Computed values

Zr₃GeO₈ (P4̄3m) | GGA-PBEsol | lowest Γ-point phonon frequency excluding acoustic modes (imaginary reported as negative) 149.8 cm-1 | mean high-frequency relative permittivity 5.305 | isotropic average of the lattice thermal conductivity tensor at room temperature 7.840 W/(m K) | Tr(κ_L)/3 at room temperature with zero isotopic mass variance 7.930 W/(m K) | static refractive index n(0) averaged over directions 2.303 | birefringence (n_e − n_o) 0.000
NiHf₆Ge₂ (P6̄2m), -1% uniaxial deformation along [0001] | PET-OMAD-S (machine-learned potential) | lowest Γ-point phonon frequency excluding acoustic modes (imaginary reported as negative) 93.37 cm-1
MgGeP2 (I-42d) | r2SCAN meta-GGA | cell parameter a 5.757 Å | lattice constant c 10.62 Å | crystal density 2.999 g/cm3 | mean nearest-neighbor separation 2.383 Å; vs expt.: MgGeP2 (sphalerite, F-43m): density = 2.92 g/cm³ (298 K, X-ray)
LiCuSc2Te4 (I-42m) | optB88-vdW | cell volume per atom 32.1 Å3/atom
Li8PoTe3 (Pm-3m) | r2SCAN meta-GGA | crystal density 3.807 g/cm3 | mean nearest-neighbor separation 2.834 Å | cell parameter a 6.561 Å | average distance between Po and its 8 nearest neighbours 2.873 Å | average distance between Te and its 8 nearest neighbours 2.830 Å
palmierite-type strontium orthovanadate, -1.2% biaxial strain parallel to (0001) | GGA-PBEsol | theoretical minimum direct band gap 3.825 eV; vs expt.: unstrained Sr3V2O8 (R-3m): band gap = 3.75 eV (powder, UV-vis diffuse reflectance)
Ge₃S₂Se (C2/c) | AM05 (remark: doubtful: it includes the strain energy of another functional's geometry) | formation energy per atom -0.18 eV/atom
N₂SeS₂O₂ (C2/c), under 1 GPa | r2SCAN+D3(BJ) | lowest Γ-point phonon frequency excluding acoustic modes (imaginary reported as negative) 31.63 cm-1
Mn₄Mg₄SiGe₃ (I4mm) | GGA-PBEsol | total magnetic moment per atom 0.62 μB/atom
dimanganese boride (Mn₂B) (I4/mcm) | HSE06 hybrid DFT | lowest Γ-point phonon frequency excluding acoustic modes (imaginary reported as negative) -81.81 cm-1
NbTa₂AsN₂ (Amm2) | HSE06 hybrid DFT | Debye temperature Θ_D from the average sound velocity 550.7 K
Pt₃Ba (R3̄m) | PET-OMat-S (machine-learned potential) | cell volume per atom 25.3 Å3/atom
Li2GeO3 (Cc) | r2SCAN meta-GGA | Li-site bond distance averaged over the first neighbor shell 1.923 Å
Zr2SSeTe2 (P3m1), +1.6% uniaxial strain along [11-20], other dimensions held | HSE06+D3(BJ) | N(E) within ~0.2 eV of E_F 0.167 states/eV per atom | E_strain 2.248 meV/atom | longitudinal stress in uniaxial tension (+) or compression (−) 1.760 GPa
Zn₄MgSe₂Te₃ (I4̄m2), +2.4% uniaxial deformation along [001], cell otherwise fixed | HSE06 hybrid DFT | theoretical minimum direct band gap 1.958 eV | E_strain 3.289 meV/atom | longitudinal stress in uniaxial tension (+) or compression (−) 1.595 GPa
GaPOS₃ (P1) | GGA-PBEsol (remark: without LO-TO splitting) | highest Γ-point phonon frequency 948 cm-1
RuRh (P-6m2) | r2SCAN meta-GGA | K_0 313 GPa
GaAg₂YS₄ (I4̄), in the ScAg₂GaS₄ lattice | MS-B86bl | theoretical minimum direct band gap 2.079 eV
AlSr₃O (Pm3̄m) | PBEsol+D3(BJ) | N(E) within ~0.2 eV of E_F 1.030 states/eV per atom
VInCaF₆ (P312) | GGA-PBEsol | lowest Γ-point phonon frequency excluding acoustic modes (imaginary reported as negative) 45.40 cm-1
Ni₅CoPtMn (P4/mmm) | SevenNet-0 (machine-learned potential) | K_0 207 GPa
tetragonal perovskite strontium hafnium oxide, +4.5% biaxial strain parallel to (100) | HSE06 hybrid DFT | theoretical VBM–CBM gap 5.10 eV; vs expt.: unstrained SrHfO3 (cubic perovskite, Pm-3m): band gap = 6.1 eV
Cs₄STe (R3̄m) | GGA-PBEsol (remark: without LO-TO splitting) | highest Γ-point phonon frequency 151 cm-1
Al₂CuCo₃ (P4mm), +1.5% biaxial strain parallel to (001) | optB88-vdW | cell volume per atom 11.8 Å3/atom
Ga₂CuTa (P4/mmm) | HSE06 hybrid DFT | N(E) within ~0.2 eV of E_F 0.166 states/eV per atom | Fermi-surface average of v_F 9.672 10⁵ m/s
spinel cadmium aluminum oxide, [110], [001] shear strain component = +1.5% | GGA-PBEsol (remark: without LO-TO splitting) | highest Γ-point phonon frequency 760 cm-1
Al₆CdZn₂W₃ (Fmmm) | DFT-LDA (remark: doubtful: it includes the strain energy of another functional's geometry) | excess enthalpy over a mechanical mixture of I4/mmm WZnAl₂ and I4/mmm WCdAl₂ 12.61 meV/atom
silver lanthanum double molybdate (LaAgMo₂O₈) (I4̄), +3% biaxial strain parallel to (001) | GGA-PBEsol | static dielectric constant ε_0 15.9
InAuMg (F4̄3m) | DFT-LDA | lowest Γ-point phonon frequency excluding acoustic modes (imaginary reported as negative) 134.3 cm-1
ZnAuTi₂ (I4/mmm) | GGA-PBEsol | cell volume per atom 15.5 Å3/atom
ZnBa₂NAs (P2₁/m) | r2SCAN meta-GGA | cell volume per atom 26.2 Å3/atom
Ba5SSe4 (Immm) | PET-OMat-S (machine-learned potential) | shear modulus (VRH average) 21.34 GPa | VRH-averaged elastic modulus E 53.53 GPa | Poisson's ratio (Voigt–Reuss–Hill average) 0.254 | polycrystalline longitudinal sound velocity 3.715 km/s | transverse wave speed c_T in a polycrystalline solid 2.133 km/s | Debye temperature Θ_D from the average sound velocity 212.4 K